Simulation summary

SnSi6C7 in #160, (0001)-plane biaxial strain: +1% by r²SCAN → volume per atom 11.3 Å^3/atom
GaB5N3P3 in #156, at 4.5 GPa by r²SCAN+D3(BJ) → volume per atom 9.4 Å^3/atom
ordered Mg0.5Zn0.5O in #65 by rigid-ion Morse (force field) → volume per atom 12.4 Å^3/atom
ordered W0.75Mo0.25O3 in #107, (001)-plane biaxial strain: -1.2% by PBEsol → volume per atom 13.8 Å^3/atom
AlGaAsSb in #156, at 2 GPa by PBEsol → volume per atom 25.0 Å^3/atom
Ga4ZnCdO8 in #216, (110)-plane biaxial strain: -2.4% by SevenNet-l3i5 (machine-learned potential) → volume per atom 11.1 Å^3/atom
TiSiO4 in #65, uniaxial strain ∥ [001]: +2% by PBE → volume per atom 9.4 Å^3/atom
ScCsCl4 in #137 by PBEsol → volume per atom 37.0 Å^3/atom
ordered Zr0.5Ti0.5Se2 in #115, at 2 GPa by PBE+D3(BJ) → volume per atom 21.6 Å^3/atom; vs measured: Zr0.5Ti0.5Se2 (P2/m) at ambient pressure: volume = 23.13 Å³/atom (diffraction)
InSbSe3 in #160, (0001)-plane biaxial strain: -1.5% by PBEsol+D3 → volume per atom 24.9 Å^3/atom
VCo2NiSi2 in Pmc21, +2.4% biaxial strain in the (001) plane by SevenNet-0 (machine-learned potential) → volume per atom 11.7 Å^3/atom
LiEu2Sn7 in P-4m2 by PBE+U → volume per atom 30.2 Å^3/atom
AlGa3Ni2La2 in #38, (010)-plane biaxial strain: -3% by PBEsol → volume per atom 18.6 Å^3/atom
α-PbF2 in Pnma by PBEsol → volume per atom 15.7 Å^3/atom; vs measured: volume = 15.91 Å³/atom (diffraction)
InNb2C MAX phase by LAK → volume per atom 16.4 Å^3/atom
SrIn2 in P63/mmc, +2% uniaxial strain along [1-100] by PET-OMAD-S (machine-learned potential) → volume per atom 28.9 Å^3/atom
CaMg2Bi2 in P-3m1, +0.5% biaxial strain in the (0001) plane by r²SCAN → volume per atom 30.3 Å^3/atom; vs measured: unstrained CaMg2Bi2 (P-3m1): volume = 29.57 Å³/atom (173 K, diffraction)
Ga3Hf5 in #193, (0001)-plane biaxial strain: -2.4% by PET-MAD-S 1.6 (machine-learned potential) → volume per atom 18.9 Å^3/atom; vs measured: unstrained Ga3Hf5 (P63/mcm): volume = 19.48 Å³/atom (diffraction)
Al2GaBN4 in #121 by PET-OMat-S (machine-learned potential) → volume per atom 9.6 Å^3/atom
Bi2WO6 in Aea2, -0.8% uniaxial strain along [001] by PBEsol → volume per atom 13.6 Å^3/atom; vs measured: unstrained Bi2WO6 (Pca21): volume = 13.53 Å³/atom (296 K, diffraction)
Al2ScN3 in #156, (0001)-plane biaxial strain: -1% by PBE → volume per atom 11.8 Å^3/atom
galena (PbS) in Fm-3m, +1.2% uniaxial strain along [001] by revPBE → volume per atom 28.2 Å^3/atom; vs measured: unstrained PbS (Fm-3m): volume = 25.91 Å³/atom (150 K, diffraction)
NbTaLi2O6 in #146, (0001)-plane biaxial strain: -1% by PBE → volume per atom 10.7 Å^3/atom
pyrite-type RuTe2 by optB88-vdW → volume per atom 22.8 Å^3/atom; vs measured: volume = 21.75 Å³/atom (diffraction)
Cr2SiO4 in #70 by SevenNet-l3i5 (machine-learned potential) → volume per atom 11.6 Å^3/atom; vs measured: volume = 10.89 Å³/atom (diffraction)
SnGe2Te3 in #164 by SevenNet-l3i5 (machine-learned potential) → volume per atom 29.0 Å^3/atom
SrCa2F6 in P-3m1, -1.2% biaxial strain in the (0001) plane by PET-MAD-S 1.6 (machine-learned potential) → volume per atom 14.2 Å^3/atom
GaAl2As3 in Imm2, +1% biaxial strain in the (001) plane by GFN1-xTB (tight binding) → volume per atom 22.6 Å^3/atom
LiF in Fm-3m, +1% uniaxial strain along [001] by PBEsol+D3 → volume per atom 7.9 Å^3/atom; vs measured: unstrained LiF (Fm-3m): volume = 8.17 Å³/atom (diffraction)
perovskite TaSrNO2 by PBEsol → volume per atom 12.8 Å^3/atom
ZrPd2NiGe4 in Pm by r²SCAN (remark: doubtful: it relaxed to a cell whose proportions differ from the given one's by over 8%) → volume per atom 16.8 Å^3/atom
Al7PAs6 in #44 by PBE → volume per atom 23.2 Å^3/atom